Calculated properties

Calculations on wurtzite GaN in P63mc (-2.4% uniaxial strain along [1-100]) with PBEsol yield a lowest Γ-point phonon frequency excluding acoustic modes (imaginary reported as negative) of 133.7 cm^-1, an average lattice thermal conductivity at 300 K of 231.6 W/mK, a lattice contribution to the thermal conductivity normal to the c axis at 300 K of 233.7 W/mK, a c-axis lattice thermal conductivity at 300 K of 227.4 W/mK and an isotopically pure lattice thermal conductivity κ_pure at 300 K, averaged over x, y and z of 312.2 W/mK. Measurements on GaN (P63mc) find a thermal conductivity of 2 W/(cm K) (single crystal, 1e+18 carriers per cm³, in the basal plane, 298 K, n-type, laser flash) and a thermal conductivity of 2 W/(cm K) (single crystal, 1e+18 carriers per cm³, along c, 298 K, n-type, laser flash). Measurements on unstrained GaN (P63mc) find a thermal conductivity of 195 W/(m K) (300 K, handbook value).
With r²SCAN, we obtain for RaAlInTe4 in I222 (-1.2% uniaxial strain along [100]) a lowest Γ-point phonon frequency excluding acoustic modes (imaginary reported as negative) of 23.85 cm^-1.